Simulation summary

Task: estimate the r2SCAN meta-GGA result for F15NO21S5Zr6 (P1).
Answer: average volume per atom 17.1 Å^3/atom

Q: What does HSE06 hybrid DFT give for Ni5Cm4Hf5Ge4As2F10 (R3m)?
A: The average volume per atom is 15.4 Å^3/atom.

Q: What does r2SCAN+rVV10 give for Nb2Se5Ta (P21/m)?
A: The average volume per atom is 21.2 Å^3/atom.

Task: estimate the r2SCAN meta-GGA result for Ag2O5Si (P-1).
Answer: average volume per atom 14.5 Å^3/atom

Q: What does r2SCAN meta-GGA give for Al2B2N4OZn (P21)?
A: The average volume per atom is 9.7 Å^3/atom.

Task: estimate the r2SCAN meta-GGA result for Co2Ni (Immm).
Answer: average volume per atom 10.6 Å^3/atom

Q: What does r2SCAN meta-GGA give for Be2AlGe2N5 (P21)?
A: The average volume per atom is 9.4 Å^3/atom.

Task: estimate the r2SCAN meta-GGA result for GeY4 (P-3m1).
Answer: average volume per atom 31.1 Å^3/atom

Q: What does r2SCAN meta-GGA give for Cu2NiZr (Pnma)?
A: The average volume per atom is 13.9 Å^3/atom.

Q: What does r2SCAN meta-GGA give for NbInSn (Cmce)?
A: The average volume per atom is 23.0 Å^3/atom.

Q: What does r2SCAN meta-GGA give for FeGeSn2 (Cmcm)?
A: The average volume per atom is 25.0 Å^3/atom.

Task: estimate the r2SCAN meta-GGA result for RhRu2O6 (P21/c).
Answer: average volume per atom 10.4 Å^3/atom

Task: estimate the r2SCAN+rVV10 result for AlSi2Bi (P1).
Answer: average volume per atom 23.4 Å^3/atom

Task: estimate the r2SCAN+U+rVV10 result for BiFe3O6 (C2/c).
Answer: average volume per atom 12.4 Å^3/atom

Task: estimate the r2SCAN+rVV10 result for CFGaO3 (P63/m).
Answer: average volume per atom 12.7 Å^3/atom

Task: estimate the r2SCAN meta-GGA result for HfMg3O5 (Pc).
Answer: average volume per atom 10.6 Å^3/atom

Task: estimate the r2SCAN meta-GGA result for Mn3Nb3Si2Zn (P-62m).
Answer: average volume per atom 14.9 Å^3/atom

Q: What does r2SCAN meta-GGA give for Ca5LaCo6N6 (P21/m)?
A: The average volume per atom is 15.2 Å^3/atom.

Q: What does r2SCAN+rVV10 give for K2SrTe2 (P-3m1)?
A: The average volume per atom is 40.1 Å^3/atom.

Task: estimate the HSEsol result for CsBPO4F (P213).
Answer: average volume per atom 14.2 Å^3/atom

Task: estimate the r2SCAN meta-GGA result for C2Co3 (Immm).
Answer: average volume per atom 9.7 Å^3/atom

Task: estimate the r2SCAN meta-GGA result for cuprite red copper oxide (no spin).
Answer: average volume per atom 12.8 Å^3/atom
Experiment gives Cu2O (Pn-3m) a volume of 12.96 Å³/atom (diffraction).

Q: What does r2SCAN meta-GGA give for Al3SbTe3 (R3m)?
A: The average volume per atom is 31.0 Å^3/atom.

Q: What does r2SCAN+U give for O2SrTi (R-3)?
A: The average volume per atom is 14.2 Å^3/atom.